Computed values

According to SevenNet-0+D3(BJ) (machine-learned potential), CdK2GeTe4 (I-4) (remark: doubtful: it relaxed to a cell whose proportions differ from the given one's by over 8%; without LO-TO splitting) has a highest optical phonon frequency at Γ of 204 cm⁻¹.
At the PET-OMat-S (machine-learned potential) level, NiCa4 (Pm-3m) shows a bulk modulus B0 of 24 GPa.
According to PET-OMat-S+D3(BJ) (machine-learned potential), HfO2 (hafnium oxide) (Pmn21) (+3.38% shear strain between [100] and [010]) has an E_strain of 3.495 meV/atom and a σ_shear of 2.978 GPa.
As measured, BPO4 (I-4) at ambient pressure has a volume of 10.38 Å³/atom (diffraction). According to r2SCAN meta-GGA, cristobalite-type boron phosphate (at 4 GPa) has an average volume per atom of 9.9 Å³/atom.
At the HSE06 hybrid DFT level, Ba2Sr2Ag4SbAs3 (Cm) shows a density ρ of 6.199 g cm⁻³, an average nearest-neighbor distance of 2.910 angstrom, a lattice parameter along the a axis of 19.28 angstrom, a b of 4.655 angstrom, a c lattice constant of 8.067 angstrom and a β angle of the conventional unit cell of 114.7 degrees.
According to r2SCAN meta-GGA, H8PNF2 (F-43m) (remark: doubtful: two programs disagree under PBEsol) has a static dielectric constant ε0 of 27.4.
According to HSE06 hybrid DFT, CuSn (R-3m) (remark: doubtful) has a ⟨vF⟩ of 14.36 10⁵ m/s.
According to r2SCAN meta-GGA, Fr3LaF6 (I4/m) has an average volume per atom of 26.6 Å³/atom.
At the r2SCAN meta-GGA level, CuPdLa2Ge2 (P-6m2) shows a frequency of the lowest Γ-point optical mode (negative values denote imaginary frequencies) of 42.13 cm⁻¹.
At the r2SCAN+rVV10 level, In3Ca3S3ICl2 (Cm) shows an average distance between Cl and its 3 nearest neighbours of 2.740 angstrom and an average distance between I and its 3 nearest neighbours of 3.115 angstrom.
At the DFT-LDA level, Al2RuRh (Fm-3m) shows an average volume per atom of 12.9 Å³/atom.
According to r2SCAN meta-GGA, AlIn3PAs3 (Pmm2) has an average volume per atom of 26.3 Å³/atom.